DFT results

Q: What does r²SCAN give for Li$_3$SmBi$_2$ [P$\bar{3}$m1, trigonal]?
A: The stiffness matrix element C$_{11}$ is 90.4 GPa, the stiffness matrix element C$_{12}$ is 16.3 GPa, the stiffness matrix element C$_{13}$ is 18.7 GPa, the stiffness matrix element C$_{33}$ is 81.9 GPa, the stiffness matrix element C$_{44}$ is 32.5 GPa and the stiffness matrix element C$_{14}$ is -15.3 GPa.

Task: estimate the r²SCAN result for Ca$_4$ZrTa$_3$N$_8$ [R$\bar{3}$m, rhombohedral].
Answer: avg. Bader vol. (Ca) 11.3 Å^3, avg. Bader vol. (Zr) 10.8 Å^3, avg. Bader vol. (Ta) 10.9 Å^3 and avg. Bader vol. (N) 13.5 Å^3

Task: estimate the r²SCAN result for Cm$_2$SiO$_4$(CO$_3$) [P$\bar{1}$, triclinic].
Answer: number of electrons in occupied 2p states per C atom 1.4, DOS-weighted average of E − E$_{VBM}$ over occupied C 2p states -6.51 eV, number of electrons in occupied 2p states per O atom 4.9 and DOS-weighted average of E − E$_{VBM}$ over occupied O 2p states -3.05 eV

Task: estimate the r2SCAN+rVV10 result for C$_6$H$_{18}$Cl$_2$N$_2$O$_4$ [P1, triclinic].
Answer: splitting of the top two valence bands 0.08 eV

Task: estimate the r2SCAN+U+rVV10 result for CoC4O4·4H2O [C2/c].
Answer: first-neighbor distance r(H–O) 0.97 Å, first-neighbor distance r(C–O) 1.25 Å and first-neighbor distance r(Co–O) 2.06 Å

In experiments on GdAlO3 (Pnma), the volume is 10.38 Å³/atom (295 K, diffraction).
Q: What does r²SCAN give for cubic GdAlO$_3$?
A: The average volume per atom is 10.2 Å3/atom.

Q: What does r2SCAN+U give for CaLa3Co2O8 [Cm]?
A: The avg. Bader vol. (Ca) is 12.2 Å^3, the avg. Bader vol. (La) is 17.9 Å^3, the avg. Bader vol. (Co) is 7.8 Å^3 and the avg. Bader vol. (O) is 12.9 Å^3.

Task: estimate the HSE06 result for Ca2CoTiO6 [P21/c].
Answer: maximum magnitude of the atomic-sphere moment μ(Co) 0.97 μ_B

Q: What does r²SCAN give for Y$_2$PdCu$_3$Ge$_4$ [P$\bar{4}$m2, tetragonal]?
A: The absorption cross section per particle volume (C$_{abs}$/V) for a small sphere immersed in water, 400 to 700 nm is 17 μm²/μm³ and the absorption cross section per particle volume (C$_{abs}$/V) for a small sphere immersed in water, 700 to 1350 nm is 6.1 μm²/μm³.

Task: estimate the r2SCAN+rVV10 result for C$_{11}$H$_{14}$Cl$_3$NO$_6$ [P2$_1$, monoclinic].
Answer: formation energy per atom -0.39 eV/atom

Q: What does r²SCAN give for LaCoCuGe$_2$ [I$\bar{4}$m2, tetragonal]?
A: The number of electrons in occupied 3d states per Cu atom is 9.7, the DOS-weighted average of E − E$_F$ over occupied Cu 3d states is -3.57 eV, the number of electrons in occupied 4s states per Ge atom is 1.4, the DOS-weighted average of E − E$_F$ over occupied Ge 4s states is -9.05 eV, the number of electrons in occupied 4p states per Ge atom is 3.1 and the DOS-weighted average of E − E$_F$ over occupied Ge 4p states is -3.20 eV.

Task: estimate the r²SCAN result for Y$_2$MgPt$_2$ [P4/mbm, tetragonal].
Answer: imaginary dielectric function ε$_2$ (interband only) at 3 eV 13 and imaginary dielectric function ε$_2$ (interband only) at 5 eV 5.4